Simulation summary

1. NaErTe2 (sodium erbium telluride) (R-3m): hybrid DFT (HSE06) V/N 31.8 Å³ per atom
2. C3Ge5Si4 (Pm), +1.8% shear strain between [001] and [010]: DFT-PBEsol calculated E_gap 0.00 eV
3. epsilon-FeSi (P213), -3% biaxial strain in the (110) plane: DFT (r2SCAN) V/N 10.2 Å³ per atom
4. anti-CdI2-type OTi2, +4.5% shear strain between [0001] and [1-100]: LDA (VWN) density of electronic states g(E) within roughly 0.2 eV on either side of the Fermi level 0.373 states/eV per atom, Fermi velocity averaged over the Fermi surface 3.720 10⁵ m/s
5. LaY5Sb6 (lanthanum yttrium antimonide) (C2/m): DFT (r2SCAN) lattice parameter a 7.681 Å, unit cell dimension b 13.31 Å, c 7.683 Å, density 5.895 g cm⁻³, average nearest-neighbour interatomic distance 3.103 Å, lattice parameter β (conventional cell) 109.5 deg
6. CoPt4Cu3 (P3m1): PET-OMat-S (machine-learned potential) heat of formation -0.09 eV/atom
7. NiCo6Ge (nickel cobalt germanide) (P-6m2): DFT-PBEsol lattice parameter a 4.959 Å, c 4.012 Å, density 9.423 g cm⁻³, average nearest-neighbour interatomic distance 2.458 Å, distance from cobalt to the closest atom in its first coordination shell 2.449 Å, maximum distance from Co to its first-shell neighbors 2.510 Å
8. Cu2TlAlSe4 (copper thallium aluminum selenide) (I-42m): hybrid DFT (HSE06) calculated direct band gap 0.401 eV
9. As2ClInSe4 (C2/m): DFT-PBEsol average electron effective mass 0.22 m_0
10. intermetallic Hf5Co (Cmmm): HSE12 calculated E_gap 0.00 eV
11. intermetallic Mg2Y3 (P4/mmm), at 6 GPa: optB88-vdW density of electronic states g(E) within roughly 0.2 eV on either side of the Fermi level 1.144 states/eV per atom
12. Hf3VS8 (hafnium vanadium sulfide) (R-3m): rev-vdW-DF2 heat of formation -1.49 eV/atom
13. ordered Cd0.125Mg0.875S0.75Se0.25 (P3m1): mBJ average electron effective mass 0.42 m_0
14. InGaS3 (indium gallium sulfide) (R3m): r2SCAN+D3(BJ) average electron effective mass 0.27 m_0
15. intermetallic VFeNi4 (Cmmm): DFT (r2SCAN) (remark: doubtful) V/N 11.0 Å³ per atom
16. TlGaSTe (P3m1), +1% biaxial strain in the (0001) plane: r2SCAN+D3(BJ) lattice parameter a 4.040 Å, c 16.54 Å, density 6.162 g cm⁻³, average nearest-neighbour interatomic distance 2.611 Å, distance from thallium to the closest atom in its first coordination shell 2.605 Å, maximum distance from Tl to its first-shell neighbors 2.845 Å
17. intermetallic NbWCu2Al4 (C2): hybrid DFT (HSE06) density of electronic states g(E) within roughly 0.4 eV on either side of the Fermi level 0.425 states/eV per atom
18. SrMnSb2 (strontium manganese antimonide) (P4/nmm), +1.5% biaxial strain in the (001) plane, other dimensions held: DFT-PBEsol maximum spin magnetic moment on a single atom 3.595 Bohr magnetons, strain energy per atom 4.352 meV per atom, mean in-plane normal stress in the tension-positive convention 1.749 GPa [experiment: unstrained SrMnSb2 (orthorhombic Pnma): ordered moment = 4 μB (single crystal, for Mn, 80 K, single-crystal neutron diffraction)]
19. CdGaPSe (R3m): vdW-DF2 V/N 26.9 Å³ per atom
20. Mg3ZnO4 (Pmmm), -1% biaxial strain in the (100) plane: DFT-PBEsol maximum distance from O to its first-shell neighbors 2.133 Å, lattice strain Δd/d0 of the (100) planes 0.554 %
21. intermetallic Ce2Rh3Al (R-3m): DFT-PBEsol (remark: without LO-TO splitting) top zone-centre optical mode 389 cm-1
22. MgSc2Se4 (I-4): PBEsol0 V/N 28.6 Å³ per atom
23. intermetallic Mo3Co3Ni2 (Pmm2): DFT (r2SCAN) (remark: doubtful) heat of formation 0.16 eV/atom
24. intermetallic CrCo2 (Cm), at 12 GPa: DFT-PBEsol lattice parameter a 8.856 Å, unit cell dimension b 2.414 Å, c 5.725 Å, density 9.513 g cm⁻³, average nearest-neighbour interatomic distance 2.388 Å, distance from chromium to the closest atom in its first coordination shell 2.381 Å
25. Co2AgSi4 (cobalt silver silicide) (R-3m): PET-OMat-S (machine-learned potential) V/N 14.4 Å³ per atom
26. Fe2Pd3Ni3 (Pmmm), -1% biaxial strain in the (001) plane: mBEEF net magnetic moment μ 1.25 Bohr magnetons per atom
27. Nb2BiN6 (niobium bismuth nitride) (C2/m), on the lattice of Nb2BiO6: hybrid DFT (HSE06) density of electronic states g(E) within roughly 0.2 eV on either side of the Fermi level 0.598 states/eV per atom
28. intermetallic Nb5W2 (R-3m), on the lattice of V5W2: DFT (r2SCAN) B0 443 GPa
29. CsKCa2Bi2 (P4mm): TPSS calculated E_gap 1.07 eV
30. AlB2P4Sb (P3m1): DFT (r2SCAN) V/N 17.3 Å³ per atom
31. intermetallic Ta8W (I4/mmm): EAM (force field) shear modulus (VRH average) 73.67 GPa, VRH Young's modulus 197.0 GPa, stiffness matrix element C11 277.4 GPa, stiffness matrix element C12 166.1 GPa, stiffness matrix element C13 165.1 GPa, stiffness matrix element C33 268.4 GPa
32. ScInS3 (scandium indium sulfide) (Cmc21): rev-vdW-DF2 lowest photon energy hν with α ≥ 10 μm⁻¹ 2.371 eV, optical reflectance for 589 nm light 30.71 %, refractive index n (λ = 589 nm) 3.479, Im(ñ) at 589 nm 0.148, refractive index n (λ = 193 nm) 1.932, Im(ñ) at 193 nm 1.807